First-principles data

AM05 predicts that tetragonal Ta3Ru (P4/mmm, No. 123) has a cell volume per atom of 16.5 A^3/atom. optB88-vdW gives tetragonal ordered Ca0.5Sr1.5Zn (P4mm, No. 99) a cell volume per atom of 34.5 A^3/atom. AM05 gives cubic La2ZnGe (Fm-3m, No. 225) a cell volume per atom of 25.2 A^3/atom. HSE06+D3 predicts that monoclinic ScGaS3 (P21/m, No. 11) has a cell volume per atom of 23.0 A^3/atom. HSE gives monoclinic SnSi4Ge2C (Pm, No. 6) (+2% biaxial strain in the (001) plane) a cell volume per atom of 20.0 A^3/atom. HISS predicts that cubic CoRh7 (Fm-3m, No. 225) (remark: not the ground state) has a cell volume per atom of 13.4 A^3/atom. r²SCAN gives tetragonal YTiPO (P4/nmm, No. 129) a cell volume per atom of 16.7 A^3/atom. r²SCAN-L predicts that tetragonal V3W2 (I4/mmm, No. 139) has a cell volume per atom of 14.4 A^3/atom. GGA-PBEsol gives chalcopyrite zinc tin diarsenide a cell volume per atom of 25.0 A^3/atom. Experimentally, it has a volume of 25.04 Å³/atom (diffraction). r²SCAN gives trigonal Ge2Si (P-3m1, No. 164) (+1.5% biaxial strain in the (0001) plane) a cell volume per atom of 22.4 A^3/atom. HSE predicts that BaRhZn2 (R-3m) has a cell volume per atom of 23.9 A^3/atom. GGA-PBEsol gives Be2RuH6 (Fm-3m) a cell volume per atom of 5.9 A^3/atom. GGA-PBEsol predicts that orthorhombic V2MoO8 (Cmm2, No. 35) (-1.5% uniaxial strain along [010]) has a cell volume per atom of 13.0 A^3/atom. As measured, unstrained V2MoO8 (Cmm2) has a volume of 13.18 Å³/atom (diffraction). PET-OMAD-S+D3(BJ) (machine-learned potential) predicts that ZnCdSe2 (P-4m2) has a cell volume per atom of 24.3 A^3/atom. HSE gives orthorhombic Ge7C3 (Imm2, No. 44) a cell volume per atom of 15.8 A^3/atom. SevenNet-l3i5 (machine-learned potential) gives orthorhombic ordered Ti0.5Zr0.5Ni (Amm2, No. 38) a cell volume per atom of 15.4 A^3/atom.